First-principles data

| Crystal | Symmetry | Case | Functional | Result | observed |
|---|---|---|---|---|---|
| GaAlSe3 | Cmc21 | +2% uniaxial strain along [001], other dimensions held | HSE06+D3(BJ) | calculated smallest valence-to-conduction band gap at the same k-point 1.721 eV | - |
| monoclinic C6H8N2O2 | P2_1/c | - | r2SCAN0 | calculated smallest valence-to-conduction band gap at the same k-point 4.210 eV | - |
| rhombohedral InF3 | R-3c | -3% (0001) biaxial strain, out-of-plane dimension fixed | PBE0@PBE | calculated smallest valence-to-conduction band gap at the same k-point 7.276 eV | unstrained InF3 (R-3c): band gap = 8.2 eV |
| Hf2PtS6 | P-3m1 | - | DFT-LDA | calculated smallest valence-to-conduction band gap at the same k-point 1.258 eV | - |
| orthorhombic BeSiN2 | - | (001) in-plane biaxial strain of -0.75% | r2SCAN meta-GGA | calculated smallest valence-to-conduction band gap at the same k-point 5.945 eV | - |
| Ge3Si3N8 | R3 | -1.5% biaxial strain in the (0001) plane | evGW0@r2SCAN | calculated smallest valence-to-conduction band gap at the same k-point 5.479 eV | - |
| Ag2HfSe3 | C2/m | - | HSE06 hybrid DFT | calculated smallest valence-to-conduction band gap at the same k-point 1.728 eV | - |
| tetragonal CaBa2Se2F2 | P-4m2 | - | DFT (PBEsol) | calculated smallest valence-to-conduction band gap at the same k-point 2.672 eV | - |
| urea (CH4N2O) | - | at 2 GPa | HSE06+D3 | calculated smallest valence-to-conduction band gap at the same k-point 6.841 eV; direction-averaged hole mass mh (harmonic mean) 4.487 m_e | CH4N2O (P-421m) at ambient pressure: optical gap = 6.18 eV (optical data) |
| monoclinic SnSi5 | P2/c | - | HSE06 hybrid DFT | calculated smallest valence-to-conduction band gap at the same k-point 0.778 eV | - |
| rhombohedral MgSnPb3Te5 | R3m | under uniaxial strain of -1% in the [11-20] direction | N12-SX | calculated smallest valence-to-conduction band gap at the same k-point 1.012 eV | - |
| orthorhombic AlKO2 | Pbca | (001) in-plane biaxial strain of +1.6% | HSE06 hybrid DFT | calculated smallest valence-to-conduction band gap at the same k-point 5.714 eV | - |
| cubic AgBC4N4 | P-43m | - | HSE06 hybrid DFT | calculated smallest valence-to-conduction band gap at the same k-point 6.165 eV; median of the energy distribution of optical transitions 10.47 eV | - |
| monoclinic C13H10N4O5 | C2 | - | HISS | calculated smallest valence-to-conduction band gap at the same k-point 3.327 eV | - |
| rhombohedral GaScO3 | R-3c | - | DFT (PBEsol) | calculated smallest valence-to-conduction band gap at the same k-point 3.816 eV | - |
| C7H4NiO2S7 | C2/c | at 4 GPa | HSE06+D3(BJ) | calculated smallest valence-to-conduction band gap at the same k-point 0.716 eV; direction-averaged hole mass mh (harmonic mean) 2.935 m_e | - |